AlN9V8 in R-3m, #166 by r²SCAN → volume 8.4 Å³ per atom
Al2B4Mn4O12Te in I-42m, #121 by r2SCAN+U → weak magnetisation μ0M 6.5 mT
Ba2LuO5 in P-1, #2 by r²SCAN → calculated band gap 0.00 eV
Gd3In5S12 in P3m1, #156 by HSE → calculated band gap 1.74 eV
Ag2ScCl7 in P-1 by r2SCAN+rVV10 → volume 25.0 Å³ per atom
RuOs2O6 in Pnnm, (301) surface by r²SCAN → work function 5.07 eV
BiCdNa in P4/nmm, #129, (001) facet by r2SCAN+rVV10 → ionization energy 2.96 eV
Fe6Nb2Sn3Ti in Immm, #71 by r²SCAN → shear modulus 81 GPa, Young's modulus 205 GPa
CuLiNi3O8 in R-3m, #166 by r2SCAN+U → calculated band gap 1.18 eV
lead(II) fluoride in P42/mnm, #136 by G0W0 with spin-orbit coupling → calculated band gap 5.77 eV; vs experimental value: PbF2 (Fm-3m): band gap = 5.84 eV (298 K, reflectance)
Ni3Pt in P63/mmc, #194 by r²SCAN → magnetic moment 0.70 μB per atom; vs experimental value: Ni0.75Pt0.25 (alloy): saturation moment per atom = 0.44 μB
BiGaO3 in Pcca, #54, (101) facet by r²SCAN → surface energy 0.69 J/m²
CoRh2 in P42/mnm, #136 by r2SCAN+DMFT at 600 K with a fixed double counting, paramagnetic → paramagnet's gap by DMFT 0.0 eV, largest instantaneous local moment along one axis by DMFT 1.70 μB, paramagnet's largest lasting local moment along one axis by DMFT 1.00 μB
bismuth nickelate in R3, #146, start: r²SCAN by G₀W₀@r2SCAN → band gap by G0W0 from r2SCAN 1.34 eV, least direct gap within one spin by G0W0 from r2SCAN 1.62 eV, splitting of the conduction edge between the spins by G0W0 from r2SCAN 0.00 eV, splitting of the valence edge between the spins by G0W0 from r2SCAN 0.00 eV; vs experimental value: BiNiO3 (triclinic distorted perovskite, P-1): band gap = 1.1 eV (powder, soft X-ray emission and absorption)
AlBaO4 in P-1, #2 by r²SCAN → density 4.06 g/cm³, energy above competing phases 50 meV/atom, cohesive energy 5.25 eV/atom
La2O5SrZn in I4/mcm, #140 by a learned potential, harmonic, on a structure that the potential relaxed and DFT didn't → lowest optical phonon at Γ (negative if imaginary) by a learned potential 44 cm⁻¹, highest phonon at Γ without the LO shift by a learned potential 666 cm⁻¹, lowest phonon among the waves that double the cell (negative if imaginary) by a learned potential -97 cm⁻¹, most imaginary phonon (negative, or 0 if there is none) by a learned potential -97 cm⁻¹, top of the phonon spectrum by a learned potential 699 cm⁻¹
CoPd2Zn3 in P4/mmm, #123 by GGA-PBEsol → density 10.08 g/cm³, energy above competing phases 32 meV/atom, states at Fermi level 0.23 per eV per atom
Fe10Ni7O24 in P-1, #2 by r²SCAN → formation energy -1.46 eV per atom
CaGaSb2 in Pmc21, #26 by r²SCAN → density 4.97 g/cm³, energy above competing phases 58 meV/atom, cohesive energy 3.11 eV/atom, states at Fermi level 0.15 per eV per atom
Ba2FeMnO12Sr2TaW in Cc, #9 by HSE → mean altermagnetic splitting in HSE06 0.156 eV
CaLiSb in P4/nmm, #129 by r²SCAN → calculated least direct gap 1.19 eV
ordered Hg0.2Zn0.8Se in P21, #4, light: lamp, lifetime: 1, gap: HSE06, bands: semilocal, electron mobility: 410, hole mobility: 23, shift: 0.12 by a device simulation on DFT inputs (remark: with an input set by hand) → mobility of electrons in the cell 410.0 cm²/(V s), mobility of holes in the cell 23.0 cm²/(V s)
Cr3Ge3HfTi2 in Pnma, #62, (110) facet by r²SCAN → surface energy 1.97 J/m²
Mg3MoN4 in C2, #5 by r²SCAN → magnetic moment 0.00 μB per atom